Simulation summary

rhombohedral AgCu2Al4 [R-3m]; hybrid DFT (HSE06); theoretical band gap 0.0 eV
monoclinic HfPtSe3Te [Cm], sheet, 1 ML; HSE06+D3(BJ); theoretical minimum direct energy gap 0.824 eV
tetragonal Ag3AsS4 (100) [I-42m], slab thickness = 11.3 Å; hybrid DFT (HSE06); theoretical minimum direct energy gap 2.215 eV
tetragonal Ag4SiO4 (001) [P42/n], slab thickness = 9.3 Å; vdW-DF3-opt2; ionization potential (IP) 6.4 eV
rhombohedral Sc2CF2 [R-3m], sheet, layer count 3; vdW-DF3-opt1; ionization potential (IP) 5.3 eV
tetragonal VW3Cr4 [P4/mmm]; SevenNet-l3i5 (machine-learned potential); B0 293 GPa
tetragonal Ru4Ir4Co (110) [I4/mmm], slab thickness = 11.3 Å; hybrid DFT (HSE06); DOS near EF (about ±0.2 eV) 0.804 states/eV per atom
Fe7CoB4 [Amm2]; DFT (PBEsol); DOS near EF (about ±0.4 eV) 0.866 states/eV per atom; electron spin polarization in an energy window around EF -8.61 %; largest atomic spin magnetic moment 1.859 μB
Ag2SnSe3 [Fdd2], (010) surface, 6.4 Å film; DFT (r2SCAN); CBM depth below vacuum 5.1 eV
tetragonal AgIn4 (110) [I4/mmm], slab thickness = 4.6 Å; WC (remark: doubtful); DOS near EF (about ±0.2 eV) 0.596 states/eV per atom
monoclinic DyNbO4 (010) [C2/c], slab thickness = 10.9 Å; DFT (PBEsol); average nearest-neighbor distance 1.927 angstrom; z_max − z_min of the slab's atomic positions 10.09 angstrom; minimum atomic pair distance r_min 1.832 angstrom
triclinic Bi3SbO7 [P-1]; hybrid DFT (HSE06); a-axis lattice constant 6.658 angstrom; lattice constant b 7.084 angstrom; c 7.600 angstrom; vs experimental value: a = 6.604, b = 7.015, c = 7.605 Å (295 K, synchrotron and neutron powder diffraction, on the paper's own axes)